First-principles data

Task: estimate the DFT (PBEsol) result for hcp technetium (under 20 GPa pressure).
Answer: theoretical bandgap energy 0.0 eV
Experiment gives Tc (P63/mmc) at ambient pressure a band gap of 0 eV (a metal, no gap).

Task: estimate the WC result for Ti4HfSe10 (P-3m1, No. 164) (under 1.5 GPa pressure).
Answer: theoretical bandgap energy 0.0 eV

Task: estimate the r2SCAN+rVV10 result for SnCdRh2 (Fm-3m, No. 225) (under 5 GPa pressure).
Answer: theoretical bandgap energy 0.0 eV

Task: estimate the PBE0 result for AlInPAs (R3m, No. 160) (keeping the InGaPAs lattice).
Answer: theoretical bandgap energy 2.2 eV

Q: What does HSE06 hybrid DFT give for AlGaPSb (P3m1, No. 156)?
A: The theoretical bandgap energy is 0.0 eV.

Task: estimate the DFT (PBE) result for tantalum pentoxide (Cmmm, No. 65) (under uniaxial strain of +1% in the [010] direction).
Answer: theoretical bandgap energy 2.2 eV
In experiments on unstrained Ta2O5 (phase not stated), the band gap is 4.2 eV (300 K).

Task: estimate the PBE0@PBE result for SnGe7Se8 (Cm, No. 8).
Answer: theoretical bandgap energy 2.1 eV

Q: What does DFT (PBE) give for Ga6P5As (Pmm2, No. 25) ((100) in-plane biaxial strain of +0.8%)?
A: The theoretical bandgap energy is 1.1 eV.

Task: estimate the DFT-LDA result for MgB2Br8 (P-3m1, No. 164) (under 8 GPa pressure).
Answer: theoretical bandgap energy 1.4 eV

Task: estimate the HSE06@PBE result for YAgCs2Cl6 (Fm-3m, No. 225) (under uniaxial strain of +1.5% in the [001] direction).
Answer: theoretical bandgap energy 5.4 eV

Task: estimate the DFT (PBEsol) result for Rb2LiTe3 (Cmcm).
Answer: theoretical bandgap energy 0.0 eV

Q: What does HSE06 hybrid DFT give for K2PbSnICl5 (Pmmm)?
A: The theoretical bandgap energy is 1.8 eV.

Task: estimate the DFT (PBEsol) result for GaAgSr2O4 (P4/mmm, No. 123).
Answer: theoretical bandgap energy 1.4 eV

Q: What does DFT (PBEsol) give for indium vanadate (I41/a, No. 88)?
A: The theoretical bandgap energy is 1.6 eV.

Task: estimate the HSE06 hybrid DFT result for Hg6S2Se3Te (P3m1, No. 156) ((0001) in-plane biaxial strain of -1%).
Answer: theoretical bandgap energy 0.0 eV

Task: estimate the GW (G0W0 from LDA) result for calcium titanate (P4mm, No. 99) (keeping the PbTiO3 lattice).
Answer: theoretical bandgap energy 4.3 eV
In the lab, CaTiO3 (Pnma) shows a band gap of 3.4 eV (n-type).

Q: What does DFT (PBEsol) give for NbCrS2O10 (P4, No. 75) (under uniaxial strain of +1% in the [100] direction)?
A: The theoretical bandgap energy is 0.0 eV.

Task: estimate the AM05 result for Sc2AlN3 (Immm).
Answer: theoretical bandgap energy 0.4 eV

Task: estimate the DFT-LDA result for calcium hexaboride (Pm-3m, No. 221) (uniaxial ε_[001] = -2.25%, ε⊥ = 0).
Answer: theoretical bandgap energy 0.0 eV
Experimentally, unstrained CaB6 (cubic hexaboride, Pm-3m) has a band gap of 1.15 eV (single crystal, ARPES combined with RIXS and x-ray absorption).

Task: estimate the HSE06@PBE result for Pb2SSe (P4/mmm).
Answer: theoretical bandgap energy 0.6 eV
In experiments on PbS0.5Se0.5 (alloy, Fm-3m), the band gap is 0.33 eV (300 K).

Task: estimate the DFT (PBEsol) result for Cd2SSe (P3m1, No. 156) (under uniaxial strain of -0.75% in the [0001] direction).
Answer: theoretical bandgap energy 0.7 eV

Task: estimate the HSE06@PBE result for BiK3SbCl9 (P3m1, No. 156).
Answer: theoretical bandgap energy 3.4 eV

Task: estimate the DFT (PBEsol) result for Pd2Ni6Ge7Si (Pm).
Answer: theoretical bandgap energy 0.0 eV

Q: What does DFT (PBE) give for Hf2SrBaO6 (P4/mmm, No. 123) (P4/mmm ordering, 33% unlike pairs)?
A: The theoretical bandgap energy is 3.7 eV.